Computed values

crystal & symmetry & system & theory & remark & VBM depth below vacuum [eV] & experiment \\
\hline
monoclinic CsSnCl$_{3}$ & No. 14 & (001)-oriented surface, thickness t = 7.7 Å & PBEsol & - & 5.74 & CsSnCl3 (Pm-3m): ionisation energy = 6.44 eV (film, UPS aligned with DFT DOS) \\
palladium nickel fluoride (PdNiF$_{6}$) & No. 148 & (11$\bar{2}$0)-oriented surface, thickness t = 9.8 Å & r2SCAN & - & 8.65 & - \\
ordered Ga$_{0.2}$Al$_{0.8}$P$_{0.4}$Sb$_{0.6}$ & No. 8 & (010)-oriented surface, thickness t = 6.2 Å & HSE06 & - & 5.52 & - \\
ScNbO4 & C2/c & (010) surface, 10.5 Å film & r2SCAN & doubtful: the cells may differ in a second way, such as a distortion that only some of them made, so their differences needn't come from the stated change & 6.95 & - \\
thallium zirconium telluride (Tl$_{4}$ZrTe$_{4}$) & No. 12 & (110)-oriented surface, thickness t = 12.1 Å & HISS+SOC & - & 4.91 & - \\
InGaP2 & R-3m & (11-20) surface, 4.0 Å film & WC & - & 4.74 & - \\
cubic CaZrF$_{6}$ & - & (001)-oriented surface, thickness t = 4.3 Å & N12 & - & 9.00 & - \\
GaBN2 & P3m1 & (11-20) surface, 8.6 Å film & HSE06 & - & 5.79 & - \\
BeGeN$_{2}$ & - & slab cut parallel to the (110) plane, thickness: approx. 7 Å, indexing: ordered cell, substitution: Cd for outermost Be & rVV10 & - & 4.37 & - \\
FeC$_{6}$Sn$_{2}$N$_{6}$ & No. 147 & 2D sheet, 2 monolayers & TM & - & 5.32 & - \\
zinc vanadium oxide (ZnV$_{2}$O$_{6}$) & No. 38 & (110)-oriented surface, thickness t = 5.6 Å & r2SCAN & - & 7.84 & - \\
strontium magnesium hydride (SrMg$_{2}$H$_{6}$) & No. 162 & (11$\bar{2}$0)-oriented surface, thickness t = 10.2 Å & PBEsol & doubtful: the cells may differ in a second way, such as a distortion that only some of them made, so their differences needn't come from the stated change & 5.31 & - \\
cesium cadmium thallium chloride (CsCdTlCl$_{6}$) & No. 149 & (11$\bar{2}$0)-oriented surface, thickness t = 13.6 Å & HISS & - & 8.75 & - \\
GeTe & No. 156 & 2D sheet, 3 monolayers & optB86b-vdW & doubtful & 4.89 & - \\
lanthanum copper oxide (LaCuO$_{3}$) & No. 57 & (110)-oriented surface, thickness t = 7.6 Å & r2SCAN+D3(BJ) & - & 4.38 & - \\
Mo3Re2S10 & Cm & sheet, 1 layer & rVV10 & - & 4.66 & - \\